DFT (PBEsol) predicts that CsAuMnTe2 [Cmme] (spins 120° spiral) has a magnetic moment of 0.0 μB/atom.

DFT (PBEsol) gives Ti8MgPdZn2 [I4/mmm] (remark: without LO-TO splitting) a highest phonon wavenumber at q = 0 (without LO–TO splitting) of 328 1/cm.

hybrid DFT (HSE06) gives YAgO2 [P63/mmc] a calculated energy band gap of 3.9 eV.

DFT (PBEsol) predicts that tetragonal MnZn [P4/mmm] (FM configuration) has a cell volume per atom of 13 Å³ per atom. In experiments on MnZn (Pm-3m), the volume is 14.47 Å³/atom (diffraction).

PET-MAD-S 1.6 (machine-learned potential) gives monoclinic Pb3Sn2HgTe6 [C2/m] a lowest optical phonon frequency at Γ (imaginary shown as negative) of 21.35 1/cm.

DFT (PBEsol) predicts that Ba4N2S [Fd-3m] has a directionally averaged hole effective mass (harmonic mean) of 5.028 mₑ.

DFT (PBEsol) predicts that monoclinic Sr2CaCl6 [C2/m] has a polycrystalline longitudinal sound velocity of 3.070 km/s, a transverse sound velocity vt of the polycrystalline aggregate of 1.690 km/s and a ΘD (elastic) of 186.4 K.

DFT (PBEsol) predicts that rhombohedral ordered In0.4Ga0.6As0.6Sb0.4 [R3m] (+1.5% [0001] uniaxial strain) has a strain-induced change in total energy of 1.779 meV per atom and a uniaxial tensile stress (negative in compression) of 1.446 GPa.